According to rev-vdW-DF2, rhombohedral MgGeSi2O6 in R3 has an electron effective mass of 1.18 m₀.

According to r2SCAN, monoclinic ordered CdS0.5Te0.25Se0.25 in Pm has an electron effective mass of 0.11 m₀.

At the PBE+D4 level, monoclinic AuAgAs2O6 in C2/c shows an electron effective mass of 0.86 m₀.

At the LDA (VWN) level, PI3 in R-3 shows an electron effective mass of 0.61 m₀.

According to PBE, monoclinic ScGa3In2N6 in Pm has an electron effective mass of 0.13 m₀.

At the LDA level, monoclinic HgCd2Cl6 in C2/m shows an electron effective mass of 0.34 m₀.

At the MS2 level, rhombohedral NbKS3 in R3m shows an electron effective mass of 0.51 m₀.

At the r2SCAN level, monoclinic Al6P2As3Sb in Cm shows an electron effective mass of 0.33 m₀.

At the LDA level, orthorhombic potassium metasilicate in Cmcm shows an electron effective mass of 0.43 m₀.

At the PBEsol level, monoclinic ordered MgGe0.5Si0.5N2 in P21 shows an electron effective mass of 0.30 m₀.

At the PBE level, cubic SnTiSrBaO6 in F-43m (remark: doubtful) shows an electron effective mass of 2.67 m₀.

At the PBE level, orthorhombic TiSi3O8 in Immm shows an electron effective mass of 1.51 m₀.

At the PBE+D3(BJ) level, Cd3ZnCl8 in C2/m shows an electron effective mass of 0.38 m₀.

According to r2SCAN, 3R-molybdenum diselenide has an electron effective mass of 0.57 m₀. As measured, MoSe2 (1H monolayer, P63/mmc) has an electron mass of 0.8 m_e (monolayer, temperature dependence of Shubnikov-de Haas oscillation amplitude).

At the PBEsol level, orthorhombic ordered In0.6Ga0.2Al0.2P in Imm2 shows an electron effective mass of 0.10 m₀.

At the PBE level, orthorhombic Mn2SeSO8 in Amm2 (remark: doubtful) shows an electron effective mass of 1.35 m₀.